First-principles data

## ordered MoSe1.5Te0.5 (Imm2)
HSE03 results
theoretical band gap: 1.1 eV
measured: MoSe1.5Te0.5 (alloy, P63/mmc): optical gap 1.42 eV (1 layer, photoluminescence peak)

## TiSSe, two-dimensional crystal
HSE06 results
electron affinity: 5.5 eV

## LiPt2CuO6 (R32)
PBE results
density: 8.722 g/cm³
mean distance to the nearest neighbour: 1.896 Å
lattice constant a: 5.215 Å
lattice constant c: 13.50 Å
mean distance from the Pt site to its 6 nearest neighbours: 2.019 Å

## YScAlN3 (Imm2), uniaxial [001] strain of +1.2%
PET-OMAD-S (machine-learned potential) results
volume: 11 Å³ per atom

## V6GeSi (Pm-3), +1% uniaxial strain along [001]
PET-OMat-S (machine-learned potential) results
energy relative to the unstrained cell: 0.493 meV/atom
uniaxial stress, positive in tension: 1.277 GPa

## MnFePdNi9 (Amm2)
PBEsol results
density: 9.383 g/cm³
mean distance to the nearest neighbour: 2.457 Å
lattice constant a: 3.513 Å
lattice constant b: 5.000 Å
lattice constant c: 15.02 Å
mean distance from the Pd site to its 12 nearest neighbours: 2.528 Å

## ordered Ge0.75Si0.25O2 (P2/m), (100) biaxial strain, ε = -1%
GW (G0W0@PBE) results
theoretical smallest direct gap: 4.868 eV

## Li4Cr3NiO8 (R-3m)
PBEsol results
remark: not the ground state
formation energy: -1.9 eV per atom